Simulation summary

formula	space group	case	theory	result	experimental value
barium platinum arsenide (BaPt2As2)	P4/mmm, tetragonal	(113) surface plane	DFT-r2SCAN	work function φ 3.62 eV	-
sodium barium antimonide (NaBaSb)	Pnma, orthorhombic	-	r2SCAN+rVV10	total magnetic moment per atom 0.00 μB/atom	-
SrCa2Ni9	R-3m	-	DFT-r2SCAN	total magnetic moment per atom 0.26 μB/atom	-
surface of HO–Si(NH)(O)–O–Si–SH dimer units strained to ε = +0.5%	-	-	VASP (PBE, half hole)	ΔEB(O 1s) 0.48 eV; 2p core-level shift (CLS) of the right-hand silicon atom 1.58 eV	-
Sc-Ir-In compound ScIr4In4	R-3m, rhombohedral	-	DFT (LDA)	total magnetic moment per atom 0.00 μB/atom	-
10-micron 2H-C at a doping level of 5e15/cm³	-	-	Golden-rule ionisation rates on PBE orbitals with energies corrected to HSE06	ionization threshold energy of holes 7.91 eV	-
BaCN2	Pnnm, orthorhombic	-	DFT-r2SCAN	total magnetic moment per atom 0.00 μB/atom	-
BaBiO2Cl	Cmcm, orthorhombic	-	DD-r2SCANH with spin-orbit coupling	calculated Eg 5.10 eV	band gap 3.71 eV (powder, UV-vis diffuse reflectance)
tungsten boride (W2B)	I4/mcm, tetragonal	(310) surface plane	DFT-PBE	work function φ 4.64 eV	-
Ba3Er2O5Te	P4/mmm, tetragonal	-	DFT-r2SCAN	formation energy per atom -3.22 eV/atom	-
NV⁻ in 3C-SiC with cap Sn and side C at (+2, +2, −2)% strain	-	-	our DFT code (PBE, 216 sites)	axial zero-field splitting (ZFS) constant D 649.4 MHz; transverse anisotropy parameter E 266 MHz; ¹³C isotropic hyperfine constant a at the C1 site 49.0 MHz	-
Ge junction formed by a 1.2 s drive-in at 700 °C from a 15 nm layer with 3×10²⁰ cm⁻³ Ga into a background doping of 1×10¹⁷ cm⁻³ Sb	-	-	VASP (PBE)	surface concentration of electrically active dopant 27.2 10¹⁹ cm⁻³	-
Sb2Te5O16F8	P21/c, monoclinic	-	HSE06+D3	calculated minimum direct energy gap 3.38 eV; density ρ 5.72 g/cm^3; energy relative to the most stable decomposition products 25 meV/atom	-
Sr2Zn2O2SeS	P3m1	-	PET-OMat, on slabs that it relaxed and DFT didn't	weighted surface energy of the Wulff shape (slabs relaxed by MLIP only) 0.57 J/m2; fraction of the equilibrium crystal shape covered by its dominant {hkl} family, from slabs relaxed only with a machine-learning potential 59 %; flatness of the equilibrium crystal shape from slabs relaxed only with a machine-learned interatomic potential 1; Wulff shape elongation (slabs relaxed with an MLIP only) 2.22; ECS sphericity from surface slabs optimised with an ML potential alone 0.87	-
SiB2O5	C2, monoclinic	-	evGW0	calculated Eg 10.23 eV	-
20-micron zincblende BP film with a doping level of 3 x 10^15 cm^-3	-	-	DFT-PBEsol	mixing energy relative to the binary end members 0.0 meV/atom	-
sodium uranium arsenide (Na2UAs2)	P-3m1, trigonal	-	DFT-r2SCAN	calculated Eg 0.00 eV	-
400 °C-annealed GaAs with an AlAs content of 25% and beryllium doping of 10^18.8 cm⁻³ (growth conditions: 900 °C, anion share 0.55, 10^−1 bar hydrogen)	-	-	VASP (PBEsol)	supersaturation (μ − μ_sat) -0.804 eV	-
LaSbS	I4/mmm, tetragonal	(001) surface plane	r2SCAN+rVV10	surface formation energy 0.81 J/m2	-
SrNI	C2/m, monoclinic	-	vdW-DF-cx	formation energy per atom -1.12 eV/atom	-
barium indium telluride (BaIn2Te4)	Cccm, orthorhombic	-	r2SCAN+rVV10	total magnetic moment per atom 0.00 μB/atom	-
rhombohedral CsPbF3	-	-	DFT-r2SCAN	mean atomic volume 22.1 Å^3/atom	volume 21.84 Å³/atom (diffraction)
PbMgGe2Cl14	P-31c	(0001) surface, against: Si	r2SCAN+rVV10	ionisation potential from a semi-local functional 8.35 eV; χ (semilocal DFT) 6.28 eV	-
silver chromium oxide (Ag6Cr2O9)	Fm-3m, cubic	-	r2SCAN+U	calculated Eg 0.87 eV	-